With HSE06, we obtain for Zn2Si2AsP3 [C2] a computed band gap of 1.89 eV. With r2SCAN, we obtain for Mn3FeS6 [P1] (temperature: 300) (remark: without scattering by spins) a κ_L along the highest-κ direction at room temperature (r2SCAN, BTE) of 2.34 W/m·K, a Tr(κ_L)/3 of the isotopically pure material at room temperature (BTE, r2SCAN functional) of 1.97 W/m·K, a κ_L along a at room temperature (BTE, r2SCAN) of 1.68 W/m·K, a lattice thermal cond. κ_latt ∥ b (T = 300 K, r2SCAN, Boltzmann eq.) of 2.28 W/m·K and a lattice thermal conductivity κ_L in the c direction at room temperature from the phonon BTE with the r2SCAN functional of 1.81 W/m·K. With r2SCANh, we obtain for SrO3 [Aea2] a magnetic moment per atom of 0.00 Bohr magnetons per atom. Calculations on YMoN2 [P-1] with r2SCAN yield a modulus of rigidity (G) of 147 GPa and a Young's modulus of 364 GPa. With HSE06, we obtain for LiGe2N3 [Cmc2_1] a computed smallest direct gap of 4.38 eV and a computed energy gap including spin-orbit interaction of 4.38 eV. Experiment gives it a band gap of 3.9 eV (powder, diffuse reflectance). Calculations on Bi2SeS2 [Pnma] with r2SCAN with independent particles and HSE06's gap, where absorption reaches 1 per μm (remark: by direct transitions alone, 0.20 eV above the indirect gap) yield a photon energy at which the absorption coefficient reaches 1 μm⁻¹ of 2.09 eV. With r2SCAN, we obtain for Pt3Se2 [R32] a density ρ of 13.11 g/cc, an energy relative to competing phases of 242 meV atom⁻¹, a cohesive energy E_c of 4.51 eV per atom and a total density of states (TDOS) at E_F of 0.42 per eV per atom. With r2SCAN, we obtain for a (101)-oriented surface of CaZnAl3 [I4mm] a surface energy σ of 1.15 J/m^2. Calculations on Ca3Ac2Sn4 [P21/c] with r2SCAN yield a λ (r2SCAN, 0.05 holes/atom) of 0.31, a logarithmic average frequency of the Eliashberg function α²F(ω) from r2SCAN with 0.05 doped holes per atom of 11.1 meV, a r2SCAN superconducting transition temperature from anisotropic theory with 0.05 holes per atom of 0.0 K and a superconducting T_c at 0.05 holes/atom (r2SCAN) of 0.0 K. Calculations on Sc3MgAg4 [P4/mmm] with PBEsol yield a V/N of 19.0 Å³/atom. Calculations on a (20-1)-oriented surface of AgAlSeS [Cc] with r2SCAN+rVV10 yield a surface energy σ of 0.62 J/m^2. With r2SCAN, we obtain for V5P2N [Pbam] a magnetic moment per atom of 0.00 Bohr magnetons per atom. With HSE06, we obtain for ZnSiAsP [I2_12_12_1] a κ_ph at room temperature along the most thermally conductive direction, from the BTE at the HSE06 level of 20.10 W/m·K. Calculations on Ca4HfN4 [P-1] with HSE06, on the structure from r2SCAN yield a HSE06 electronic dielectric constant of 5.04. With r2SCAN, we obtain for the (01-15) surface of Ba3Mn2O8 [R-3m] a surface energy σ of 0.61 J/m^2. Calculations on ScAl3N4 [Amm2] with HSE06 yield a magnetic moment per atom of 0.00 Bohr magnetons per atom.